{"formula": "rhombohedral GaIn4P2Sb3", "sg": "R3m, No. 160", "xc": "PBEsol", "remark": "without LO-TO splitting", "highest optical phonon frequency at Γ [cm^-1]": 306}
{"formula": "cubic intermetallic NbCu3", "sg": "Pm-3m, No. 221", "xc": "rVV10", "remark": "without LO-TO splitting", "highest optical phonon frequency at Γ [cm^-1]": 189}
{"formula": "Sc6CuP2", "sg": "P-62m", "xc": "PBEsol", "remark": "without LO-TO splitting", "highest optical phonon frequency at Γ [cm^-1]": 283}
{"formula": "tetragonal vanadium selenide (V2Se)", "sg": "P4/nmm, No. 129", "xc": "LDA", "remark": "without LO-TO splitting", "highest optical phonon frequency at Γ [cm^-1]": 333}
{"formula": "trigonal indium gallium aluminum antimonide (InGa2Al3Sb6)", "sg": "P3m1, No. 156", "case": "-1% biaxial strain in the (11-20) plane", "xc": "PET-MAD-S 1.6+D3(BJ) (machine-learned potential)", "remark": "without LO-TO splitting", "highest optical phonon frequency at Γ [cm^-1]": 332}
{"formula": "tetragonal mercury aluminum telluride (HgAl2Te4)", "sg": "P-42m, No. 111", "xc": "PBEsol", "remark": "without LO-TO splitting", "highest optical phonon frequency at Γ [cm^-1]": 341}
{"formula": "tetragonal titanium nickel silicide (TiNiSi)", "sg": "P4/nmm, No. 129", "xc": "PBEsol", "remark": "without LO-TO splitting", "highest optical phonon frequency at Γ [cm^-1]": 409}
{"formula": "Hf2In2N", "sg": "R-3m", "case": "at 12 GPa", "xc": "r2SCAN", "remark": "without LO-TO splitting", "highest optical phonon frequency at Γ [cm^-1]": 582}
{"formula": "orthorhombic intermetallic Ca2Ag2Al", "sg": "Immm, No. 71", "xc": "HSE06", "remark": "without LO-TO splitting", "highest optical phonon frequency at Γ [cm^-1]": 247}
{"formula": "hexagonal intermetallic TiRhSn", "sg": "P63/mmc, No. 194", "xc": "PET-OMAD-S (machine-learned potential)", "remark": "without LO-TO splitting", "highest optical phonon frequency at Γ [cm^-1]": 261}
{"formula": "orthorhombic CdSeSnTe", "sg": "Pmc21, No. 26", "case": "on the lattice of SnGeSeTe", "xc": "rVV10", "remark": "without LO-TO splitting", "highest optical phonon frequency at Γ [cm^-1]": 157}
{"formula": "hexagonal C2GeNb4Sb", "sg": "P-6m2, No. 187", "xc": "PBEsol", "remark": "without LO-TO splitting", "highest optical phonon frequency at Γ [cm^-1]": 628}
{"formula": "rocksalt PbSe", "case": "+3.6% shear strain between [001] and [110]", "xc": "PET-OMat-S (machine-learned potential)", "remark": "without LO-TO splitting", "highest optical phonon frequency at Γ [cm^-1]": 37, "lab value": "unstrained PbSe (rock-salt, Fm-3m): zone-centre TO phonon = 5.5 meV"}
{"formula": "monoclinic AsNSr6", "sg": "C2/m, No. 12", "xc": "PBEsol", "remark": "without LO-TO splitting", "highest optical phonon frequency at Γ [cm^-1]": 267}
{"formula": "trigonal CsH6InLiRb", "sg": "P3m1, No. 156", "case": "-1.6% biaxial strain in the (0001) plane", "xc": "PBEsol", "remark": "without LO-TO splitting", "highest optical phonon frequency at Γ [cm^-1]": 1338}
{"formula": "Ca2Ir3Si", "sg": "R-3m", "xc": "HISS", "remark": "without LO-TO splitting", "highest optical phonon frequency at Γ [cm^-1]": 299}
{"formula": "tetragonal intermetallic WTi2Pt", "sg": "P4/mmm, No. 123", "xc": "PBEsol", "remark": "without LO-TO splitting", "highest optical phonon frequency at Γ [cm^-1]": 284}
{"formula": "tetragonal GeMoN4Na2", "sg": "I-4, No. 82", "case": "-1.6% uniaxial strain along [001]", "xc": "r2SCAN", "remark": "without LO-TO splitting", "highest optical phonon frequency at Γ [cm^-1]": 976}
{"formula": "monoclinic GaIn3SSeTe2", "sg": "Cm, No. 8", "case": "+6.75% shear strain between [001] and [010]", "xc": "rVV10", "remark": "without LO-TO splitting", "highest optical phonon frequency at Γ [cm^-1]": 260}
{"formula": "Cu3Au-type InNi3", "xc": "MACE-MPA-0 (machine-learned potential)", "remark": "without LO-TO splitting", "highest optical phonon frequency at Γ [cm^-1]": 231}
{"formula": "Mn2FeNi", "sg": "Pmm2", "case": "at 2 GPa", "xc": "HSE06", "remark": "without LO-TO splitting", "highest optical phonon frequency at Γ [cm^-1]": 335}
{"formula": "NbGa3", "sg": "I4/mmm", "xc": "PET-OMat-S (machine-learned potential)", "remark": "without LO-TO splitting", "highest optical phonon frequency at Γ [cm^-1]": 235}
{"formula": "trigonal SeSnTe3Zr", "sg": "P3m1, No. 156", "xc": "r2SCAN+rVV10", "remark": "without LO-TO splitting", "highest optical phonon frequency at Γ [cm^-1]": 228}
{"formula": "trigonal intermetallic CoNiCuSn2", "sg": "P3m1, No. 156", "case": "+2% biaxial strain in the (11-20) plane", "xc": "HSE06", "remark": "without LO-TO splitting", "highest optical phonon frequency at Γ [cm^-1]": 262}
{"formula": "trigonal Se3TeTiW", "sg": "P3m1, No. 156", "case": "-4.5% biaxial strain in the (0001) plane, other dimensions held", "xc": "rVV10", "remark": "without LO-TO splitting", "highest optical phonon frequency at Γ [cm^-1]": 335}
{"formula": "Cs2NaRhCl6", "sg": "P-3m1", "xc": "PBEsol", "remark": "without LO-TO splitting", "highest optical phonon frequency at Γ [cm^-1]": 317}
{"formula": "orthorhombic GeO2", "sg": "Pnma, No. 62", "xc": "SevenNet-0 (machine-learned potential)", "remark": "without LO-TO splitting", "highest optical phonon frequency at Γ [cm^-1]": 753, "lab value": "GeO2 (rutile-type, P42/mnm): highest zone-centre phonon = 873 cm⁻¹ (300 K, micro-Raman spectroscopy)"}
{"formula": "tetragonal intermetallic WNi4", "sg": "I4/m, No. 87", "xc": "MACE-MPA-0 (machine-learned potential)", "remark": "without LO-TO splitting", "highest optical phonon frequency at Γ [cm^-1]": 225}
{"formula": "rhombohedral C5Si2TiW2", "sg": "R3m, No. 160", "case": "+3% uniaxial strain along [0001]", "xc": "r2SCAN", "remark": "without LO-TO splitting", "highest optical phonon frequency at Γ [cm^-1]": 769}
{"formula": "rhombohedral AlAsGaP", "sg": "R3m, No. 160", "case": "-2% uniaxial strain along [0001]", "xc": "PBEsol", "remark": "without LO-TO splitting", "highest optical phonon frequency at Γ [cm^-1]": 438}
{"formula": "chalcopyrite CuGaSe2", "sg": "I-42d, No. 122", "xc": "PET-OMat-S+D3(BJ) (machine-learned potential)", "remark": "without LO-TO splitting", "highest optical phonon frequency at Γ [cm^-1]": 245, "lab value": "highest zone-centre phonon = 257 cm⁻¹ (polarised infrared reflectivity)"}
{"formula": "tetragonal intermetallic Hf2MoAu", "sg": "P4/mmm, No. 123", "xc": "PET-OMat-S (machine-learned potential)", "remark": "without LO-TO splitting", "highest optical phonon frequency at Γ [cm^-1]": 193}